First-principles data

Ag₂BaGeS₃Se in P2₁, no. 4, -3% biaxial strain in the (100) plane / HSE06 / longest Se bond length in the first coordination shell: 2.953 angstrom / strain perpendicular to the (100) plane: 4.748 %
Hf4NbC4 in I4/m, -3% biaxial strain in the (001) plane / PBEsol / theoretical band gap: 0.00 eV
NiIr₄Ru in Amm2, no. 38, on the lattice of RuCo4Ni / r2SCAN / density of states within about 0.2 eV of the Fermi energy: 0.937 states/eV per atom
hexagonal WO₃ in P6/mmm, no. 191, +1.12% shear strain between [1-100] and [0001] / HSE06 / theoretical band gap: 1.71 eV [experimental value: WO3 (hexagonal, P6/mmm): band gap 2.74 eV (nanostructure, UV-vis diffuse reflectance)]